Computed values

CdCl2-type CdBr2
functional: PBE+D3(BJ)
volume: 29.0 Å3/atom

BeZnO2 in C2/m
functional: PBEsol
lowest optical phonon frequency at Γ (imaginary shown as negative): -381.9 1/cm
average electronic part of the relative permittivity: 3.864
n_avg (long-wavelength limit, mean over directions): 1.966

LiAgH2O2 in Pm
functional: PBE
mean bond length between the Li site and its 7 nearest neighbours: 2.302 Å

Pb4HgS5 in I-4m2
functional: TPSS
volume: 34.6 Å3/atom

corundum-type In2O3
functional: PET-OMat-S+D3(BJ) (machine-learned potential)
volume: 13.0 Å3/atom
expt.: volume 12.61 Å³/atom (diffraction)

KLaTi2O6 in Fm-3m
functional: r2SCAN
remark: doubtful
reciprocal of the direction-averaged inverse hole effective mass: 1.246 m0

PbBi2TiO6 in Pmm2
functional: TPSS
reciprocal of the direction-averaged inverse hole effective mass: 1.120 m0

GaBAs2 in P-6m2, cell parameters taken from GaBP2
functional: r²SCAN+rVV10
calculated band gap Eg: 0.57 eV

Mo4SSe7 in P3m1
functional: HSE06@PBE
calculated lowest direct bandgap: 1.607 eV

Co3Ag in P-6m2
functional: EAM (force field)
G_VRH: 51.38 GPa
E_Hill: 138.8 GPa
C11: 224.1 GPa
C12: 133.2 GPa
C13: 105.0 GPa
C33: 257.5 GPa

Ga2Al3Sb2As3 in Cm
functional: PBEsol
calculated density: 4.552 g/cc
average distance from each atom to its closest neighbor: 2.494 Å
lattice parameter along the a axis: 13.75 Å
lattice constant b: 4.149 Å
c-axis lattice parameter: 10.13 Å
β angle of the conventional unit cell: 119.6 deg

VHfTaS6 in P3m1, uniaxially strained by +1% along [1-100]
functional: PBE+D3(BJ)
c-axis lattice parameter: 16.92 Å
calculated density: 5.880 g/cc
average distance from each atom to its closest neighbor: 2.453 Å
minimum distance from V to its nearest neighbors: 2.385 Å
maximum first-shell V–neighbour separation r_max: 2.399 Å
average lateral strain: -0.178 %

rock-salt AgF in Fm-3m
functional: MACE-MPA-0 (machine-learned potential)
remark: without LO-TO splitting
highest optical phonon frequency at Γ: 159 1/cm
expt.: zone-centre TO phonon 176 cm⁻¹ (low temperature)

ScVTe10, sheet, +1.6% in-plane biaxial strain
functional: PBE
N(E) within ~0.2 eV of EF: 0.380 states/eV per atom
electron spin polarization in an energy window around EF: 33.82 %
largest local magnetic moment (spin contribution): 1.149 μB
elastic strain energy: 4.209 meV atom⁻¹
average in-plane stress σ2D (+ tensile, − compressive): 0.947 N/m

W3MoSi8 in C2/m, uniaxially strained by -0.75% along [010]
functional: PBEsol
N(E) within ~0.4 eV of EF: 0.126 states/eV per atom
elastic strain energy: 0.972 meV atom⁻¹
uniaxial stress (tension positive): -2.994 GPa

PbSi2N4 in P21/m
functional: GFN1-xTB (tight binding)
reciprocal of the direction-averaged inverse hole effective mass: 1.343 m0
G_VRH: 44.12 GPa
E_Hill: 116.0 GPa
Poisson's ratio (Hill): 0.314
polycrystalline P-wave velocity: 5.432 km/s

KNaTaNbO6 in Pmmm, ε_biax = -2.4% in the (100) plane, all other strains zero
functional: MACE-MPA-0 (machine-learned potential)
elastic strain energy: 22.79 meV atom⁻¹
mean in-plane stress σ∥ (positive = tensile): -12.53 GPa

LaAgZn in P-6m2, cell parameters taken from LaAgCu
functional: PBE
N(E) within ~0.2 eV of EF: 0.901 states/eV per atom
avg. Fermi velocity vF: 3.746 10⁵ m/s

rock-salt GeTe
functional: PET-MAD-S 1.6 (machine-learned potential)
G_VRH: 37.14 GPa
E_Hill: 89.05 GPa
C11: 147.2 GPa
C12: 0.33 GPa
C44: 22.65 GPa
Poisson's ratio (Hill): 0.199
expt.: GeTe (R3m): shear modulus 23.4 GPa (ultrasonic pulse-echo time of flight), Young's modulus 50.9 GPa (resonant ultrasound spectroscopy at room temperature), Poisson's ratio 0.27 (resonant ultrasound spectroscopy at room temperature)

MnPtPdNi5 in Pmmm
functional: r2SCAN
net spin moment: 1.02 μ_B/atom

Hf3TiS8 in P2/m, +1.5% biaxial strain in the (001) plane
functional: PBE+D3(BJ)
lattice parameter along the a axis: 6.230 Å
lattice constant b: 3.602 Å
c-axis lattice parameter: 11.33 Å
calculated density: 5.485 g/cc
average distance from each atom to its closest neighbor: 2.504 Å
minimum distance from Hf to its nearest neighbors: 2.534 Å

TaNbSi2 in R-3m, under an applied pressure of 10 GPa
functional: PBEsol
N(E) within ~0.2 eV of EF: 0.615 states/eV per atom

CuBiOTe in P4/nmm
functional: r2SCAN
remark: doubtful: the gap is so narrow that the bands may be crossed or inverted
calculated band gap Eg: 0.12 eV
expt.: optical gap 0.4 eV (optical absorption)

Sn2Ge3Si7 in Cm, +3% uniaxial strain along [001]
functional: r2SCAN
calculated band gap Eg: 0.00 eV